First-principles data

Formula	Space group	System	Theory	Remark	Result	measured
trigonal SiC (silicon carbide)	P3m1	ε_[1-100] = -1%, uniaxial	HSE	-	optical absorption threshold at 10 per micron 5.710 eV; reflectivity at 589 nm 18.38 %; refractive index at 589 nm 2.501; extinction coefficient κ (λ = 589 nm) 0.000; refractive index at 193 nm 3.601; extinction coefficient κ (λ = 193 nm) 0.519	unstrained SiC (phase not stated): refractive index 2.68 (average)
thortveitite-type magnesium pyroarsenate	-	ε_[010] = +1%, uniaxial	GGA-PBEsol	-	V/N 12 A^3/atom	unstrained Mg2As2O7 (C2/m): volume 11.77 Å³/atom (diffraction)
rhombohedral MoPd	R-3m	-	GGA-PBEsol	-	V/N 15 A^3/atom	-
monoclinic Pd5Cd	C2/m	-	HSE	-	V/N 16 A^3/atom	-
monoclinic InNbP2O8	C2/m	under 6 GPa	r²SCAN+rVV10	doubtful: the gap is so narrow that the bands may be crossed or inverted	theoretical lowest direct band-gap energy E_dir 0.421 eV	-
monoclinic Mg2Pb5S5Se2	Cm	ε_[010] = -2%, uniaxial	r²SCAN	-	V/N 25 A^3/atom	-
chalcopyrite CuAlSe2	I-42d	-	SevenNet-0 (machine-learned potential)	-	G_VRH 22.32 GPa; polycrystalline Young's modulus (Hill) 59.97 GPa; C11 82.27 GPa; C12 53.38 GPa; C13 54.61 GPa; C33 85.12 GPa	-
rhombohedral TiNb2Ir4Al	R-3m	-	MS2	-	near-Fermi-level density of states (DOS, window half-width ≈ 0.2 eV) 0.728 states/eV per atom	-
trigonal NaAlTe2	P-3m1	-	GGA-PBEsol	-	formation energy -0.6 eV atom⁻¹	-
hexagonal PbHfO3 (lead hafnate)	P6_3/mmc	-	MGGAC	-	theoretical band gap Eg 3.5 eV	PbHfO3 (perovskite, Pbam): band gap 3.4 eV (optical measurement)
monoclinic GeSi5	P2/c	biaxially strained by +1% in the (001) plane	MS2	-	mh* (harmonic average over directions) 0.254 mₑ; strain energy 2.204 meV/atom; direction-averaged in-plane stress σip (positive for tension) 1.761 GPa	-
orthorhombic K2PdF3Br	Amm2	-	HSE	-	theoretical band gap Eg 2.6 eV	-
tetragonal Mo3Al4	I4/mmm	-	r²SCAN	-	near-Fermi-level density of states (DOS, window half-width ≈ 0.2 eV) 0.617 states/eV per atom; G_VRH 73.06 GPa; polycrystalline Young's modulus (Hill) 190.9 GPa; C11 213.1 GPa; C12 163.5 GPa; C13 118.6 GPa	-
monoclinic BaCa4Te3Se2	Cm	biaxially strained by -1.2% in the (010) plane	r²SCAN	-	V/N 32 A^3/atom	-
hexagonal CuCNS	P6_3mc	shear strain of +3.38% between the [0001] and [11-20] directions	GGA-PBEsol	-	theoretical band gap Eg 1.9 eV	unstrained CuCNS (P63mc): band gap 3.6 eV
rhombohedral Sn2InN	R3m	-	MS2	doubtful: it includes the strain energy of another functional's geometry	formation energy 0.2 eV atom⁻¹	-
hexagonal HgSnSeTe	P6_3mc	-	rev-vdW-DF2	-	median photon energy hν for optical transitions 2.600 eV	-
trigonal KRuAlH6	P312	-	MACE-MPA-0 (machine-learned potential)	-	G_VRH 18.60 GPa; polycrystalline Young's modulus (Hill) 49.21 GPa; C11 144.2 GPa; C12 55.18 GPa; C13 24.44 GPa; C33 34.71 GPa	-
orthorhombic CoNi3Si8	Cmmm	-	LDA	-	near-Fermi-level density of states (DOS, window half-width ≈ 0.4 eV) 0.202 states/eV per atom	-
LiAgScAlS4	I-4	-	GGA-PBEsol	-	effective mass of electrons 0.84 mₑ	-
Ag3Ge	P63/mmc	-	PET-OMat-S (machine-learned potential)	-	C44 4.72 GPa; VRH Poisson's ratio 0.447; polycrystalline longitudinal sound velocity 3.093 km s⁻¹; polycrystalline transverse sound velocity 0.958 km s⁻¹; Debye characteristic temperature from elastic data 124.0 K	-
rhombohedral Sn3Si4Ge7	R3m	R3m ordering, 14% unlike pairs	AM05	-	relative energy vs. the R3m ordering with 29% heteroatomic pairs -0.183 meV/atom	-
kesterite Cu2ZnGeTe4	-	ε = +1.5% along [001], all other strain components zero	PET-OMAD-S (machine-learned potential)	-	strain energy 1.346 meV/atom; applied uniaxial stress (σ > 0 for tension) 1.062 GPa	-
cubic ZrIr7	Fm-3m	-	LAK	-	V/N 15 A^3/atom	-
trigonal Ca2MnI6	P-31m	-	rev-vdW-DF2	-	bulk elastic modulus 15 GPa	-
orthorhombic MgTiAg4	Cmmm	ε = +1.5% along [100], all other strain components zero	SCAN+rVV10	-	near-Fermi-level density of states (DOS, window half-width ≈ 0.2 eV) 0.438 states/eV per atom	-
rhombohedral Nb2PtCo3	R-3m	ε_[1-100] = -1%, uniaxial	r²SCAN	-	near-Fermi-level density of states (DOS, window half-width ≈ 0.2 eV) 1.352 states/eV per atom; strain energy 1.403 meV/atom; applied uniaxial stress (σ > 0 for tension) -3.350 GPa	-
Ag15P4S16Cl3	I-43d	-	r²SCAN	-	V/N 22 A^3/atom	volume 21.49 Å³/atom (diffraction)
BaLuTe2F	P4/mmm	-	WC	-	bulk elastic modulus 54 GPa	-
CrB-type scandium monosilicide	-	-	WC	-	V/N 18 A^3/atom	-
monoclinic H8NC3Cl	P2_1/c	ε = +2.4% along [010], all other strain components zero	GGA-PBEsol	without LO-TO splitting	highest phonon wavenumber at q = 0 (without LO–TO splitting) 3001 1/cm	-
HfZrNb2Ga2	P4/nmm	-	GGA-PBEsol	-	formation energy -0.4 eV atom⁻¹	-